Calculated properties

[PBEsol] PdIrGe2 (Pmc2_1): θD from the mean sound velocity = 340.4 K
[r2SCAN] InGaBP3 (P63mc), -3% biaxial strain in the (0001) plane: softest optical mode frequency at q = 0 (negative if unstable) = 40.85 cm⁻¹
[r2SCAN] BiCu2Sn4 (R-3m) (remark: doubtful): N(E) within ~0.2 eV of EF = 0.428 states/eV per atom
[HSE06] MgYAu2Cd2 (P-3m1): formation energy per atom = -0.5 eV atom⁻¹
[r²SCAN+D3(BJ)] SnSTe (P63mc): N(E) within ~0.2 eV of EF = 0.191 states/eV per atom
[PBEsol+SOC] FeIr2Rh (I-4m2), at 4 GPa: N(E) within ~0.2 eV of EF = 1.065 states/eV per atom, largest atomic spin magnetic moment = 2.577 μB, magnitude of the largest atomic orbital magnetic moment = 0.101 μB
[PET-OMat-S (machine-learned potential)] Rb4STe (R-3m) (remark: without LO-TO splitting): ω_max(Γ) = 151 cm⁻¹
[LDA] BeMg3SeTe3 (Cm): ε∞ (isotropic average) = 5.973, long-wavelength refractive index n∞ averaged over polarisation directions = 2.444
[PBEsol] NiPt (C2/m): N(E) within ~0.4 eV of EF = 1.409 states/eV per atom, DOS spin polarization near EF = -50.23 %, largest atomic spin magnetic moment = 0.781 μB; vs measured: Ni0.5Pt0.5 (alloy, Fm-3m): ordered moment = 0.28 μB (for Ni, magnetic diffuse neutron scattering)
[r²SCAN-L] Cu2ZnSnSeTe3 (Cm) (remark: doubtful: it includes the strain energy of another functional's geometry): formation energy per atom = -0.3 eV atom⁻¹
[vdW-DF3-opt1] CoNi2Al3 (P-3m1): mean atomic volume = 12 Å³/atom
[r2SCAN] α-AlF3 (R-3c): density ρ = 3.260 g cm⁻³, nearest-neighbor distance averaged over all atoms = 1.801 angstrom, unit-cell edge length a = 4.874 angstrom, unit-cell parameter c = 12.48 angstrom, mean bond length at the Al site for 6-fold coordination = 1.801 angstrom; vs measured: density = 3.1 g/cm³ (trigonal), a = 4.92, c = 12.48 Å (D0_14)